Simulation summary

CuP2 in P2_1/c
functional: BLYP
atomic volume: 18.3 A^3/atom
lab value: volume 16.14 Å³/atom (diffraction)

LaPO4 in P2_1/c
functional: r²SCAN0
static relative permittivity: 11.0
lab value: static permittivity 11.1 (ceramic, microwave frequency)

yttrium iron garnet (Fe5Y3O12)
functional: DFT-r2SCAN
lattice parameter a: 12.353 angstrom
lab value: a = 12.376 Å (garnet, 0 K)

kyawthuite (BiSbO4) in C2/c
functional: r²SCAN+D3
remark: the highest polar mode's
TO phonon frequency at Γ: 708 cm⁻¹

C15 Rh2Ho
functional: DFT-PBEsol
ΔHf: -0.75 eV per atom

α-TaBiO4, based on the r2SCAN crystal structure
functional: QSGW
calculated band gap Eg: 5.82 eV
lab value: TaBiO4 (phase not stated): band gap 2.7 eV

CrOCl in Pmmn
functional: r²SCAN+U+rVV10
spin moment of chromium: 2.46 μ_B

NaB3O5 in P2_1/c
functional: DFT-PBE
atomic volume: 11.6 A^3/atom
lab value: volume 11.12 Å³/atom (diffraction)